Simulation summary

La3 Mg3 Pt2 Zn1 (No. 189)
functional: vdW-DF2
mean density of states in a window of roughly ±0.2 eV centred on EF: 0.659 states/eV per atom

O3 Se1 (No. 114)
functional: r2SCAN meta-GGA
median optical transition energy: 8.164 eV

B1 In2 N4 Sc1 (No. 160)
functional: r2SCAN meta-GGA
effective mass of electrons: 0.16 m_e

ordered Hf0.25Zr0.75O2 (No. 115)
functional: DFT (PBEsol)
formation energy per atom: -3.57 eV per atom

Al1 B5 N6 (No. 156), -3.6% biaxial strain parallel to (10-10), zero out-of-plane strain
functional: PBE0@PBE
calculated band gap: 5.36 eV

Al1 As2 Hf5 Zr1 (No. 38)
functional: r2SCAN meta-GGA
mean density of states in a window of roughly ±0.2 eV centred on EF: 0.254 states/eV per atom

ordered Mg0.5Zn0.5S (No. 6)
functional: r2SCAN meta-GGA
energy relative to the Cm ordering: 3.042 meV/atom

Au2 Hg1 S1 Se3 Sn1 (No. 8)
functional: optB88-vdW
remark: doubtful: the gap is so narrow that the bands may be crossed or inverted
calculated lowest direct bandgap: 0.118 eV

Bi1 Ge1 Se1 (No. 12), at the lattice parameters of GeSbSe
functional: rev-vdW-DF2
mean density of states in a window of roughly ±0.2 eV centred on EF: 0.148 states/eV per atom

Al4 Ni7 Pd1 (No. 6)
functional: MACE-MPA-0 (machine-learned potential)
formation energy per atom: -0.53 eV per atom

Ag1 Bi2 Hg2 La1 (No. 164)
functional: DFT (PBEsol)
formation energy per atom: -0.33 eV per atom

C1 Ge7 Si2 (No. 160), external pressure of 6 GPa
functional: GFN1-xTB (tight binding)
calculated band gap: 0.00 eV

Au1 Cd6 (No. 148)
functional: PBEsol+SOC
mean density of states in a window of roughly ±0.2 eV centred on EF: 0.298 states/eV per atom

W (Im-3m)
functional: r2SCAN+SOC
mean density of states in a window of roughly ±0.2 eV centred on EF: 0.356 states/eV per atom
avg. Fermi velocity vF: 8.086 10⁵ m/s

Al1 Ga1 S4 Zn1 (No. 82), external pressure of 1 GPa
functional: CHGNet 0.3.0 (machine-learned potential)
volume: 21.2 Å3/atom

Pu3 Sn1 (No. 99)
functional: DFT (PBEsol)
remark: doubtful
formation energy per atom: -0.51 eV per atom

Ca1 Cs2 S4 Zn2 (No. 12)
functional: r2SCAN+D3(BJ)-ATM
calculated band gap: 3.15 eV

C6H12S2 (No. 2)
functional: HSE06+D3
lattice constant a: 4.581 Å
unit-cell parameter b: 9.484 Å
c: 10.26 Å
ρ_calc: 1.205 g cm⁻³
average nearest-neighbor distance: 1.171 Å
shortest S nearest-neighbour distance: 1.635 Å

As3 La4 P1 Pd2 Pt2 (No. 5)
functional: r2SCAN-L
remark: doubtful: it includes the strain energy of another functional's geometry
formation energy per atom: -1.36 eV per atom

RuPt6Ni (P4/mmm)
functional: SevenNet-0 (machine-learned potential)
Voigt–Reuss–Hill shear modulus: 57.35 GPa
modulus of elasticity (Hill average): 159.3 GPa
elastic modulus C11: 276.3 GPa
elastic modulus C12: 219.0 GPa
elastic modulus C13: 223.0 GPa
elastic modulus C33: 273.1 GPa

As1 In3 P1 Sb1 (No. 6), -2.4% [100] uniaxial strain
functional: PET-MAD-S 1.6+D3(BJ) (machine-learned potential)
volume: 28.7 Å3/atom

TaMo2S3Se3 (Cm), +1.5% biaxial strain in the (001) plane
functional: rev-vdW-DF2
volume: 20.0 Å3/atom

Ru1 Ta4 W3 (No. 12)
functional: BLYP
remark: doubtful: it includes the strain energy of another functional's geometry
energy relative to the Pmmm ordering: 0.722 meV/atom

Ge1 La1 Mn2 Si1 (No. 107), spin-polarized, FM
functional: WC
mean density of states in a window of roughly ±0.4 eV centred on EF: 0.697 states/eV per atom
spin polarisation of the electronic states near the Fermi level: -21.91 %
largest single-site spin moment (m_max): 1.846 μB

As1 La4 S7 (No. 115)
functional: r2SCAN meta-GGA
volume: 23.0 Å3/atom

Ag1 Cs2 Cu1 Te2 (No. 187)
functional: SevenNet-0 (machine-learned potential)
elastic modulus C44: 6.04 GPa
Poisson's ratio (Hill): 0.289
speed of sound (longitudinal, polycrystalline): 2.482 km s⁻¹
transverse sound velocity vt of the polycrystalline aggregate: 1.352 km s⁻¹
Debye temperature from elastic constants: 134.4 K

Br3 I1 Mg1 Na2 (No. 71), external pressure of 1.5 GPa
functional: MGGAC
median optical transition energy: 9.319 eV

ordered Ta1.75Nb0.25C (No. 6)
functional: r2SCAN meta-GGA
volume: 13.8 Å3/atom

ordered In0.5Sc0.5N (No. 164), ordered, space group P-3m1, 25% unlike pairs
functional: r2SCAN+rVV10
volume: 14.0 Å3/atom

Co7 Fe2 Ni3 (No. 8)
functional: HSE12s
mean density of states in a window of roughly ±0.4 eV centred on EF: 0.222 states/eV per atom
spin polarisation of the electronic states near the Fermi level: -16.58 %
largest single-site spin moment (m_max): 3.330 μB

As1 Sc1 (No. 194)
functional: r2SCAN meta-GGA
volume: 21.2 Å3/atom
measured: As1 Sc1 (Fm-3m): volume 20.39 Å³/atom (diffraction)

Co3 Ni1 Pd4 (No. 25), +0.5% [010] uniaxial strain
functional: r2SCAN meta-GGA
mean density of states in a window of roughly ±0.2 eV centred on EF: 0.869 states/eV per atom
spin polarisation of the electronic states near the Fermi level: -71.60 %
largest single-site spin moment (m_max): 2.172 μB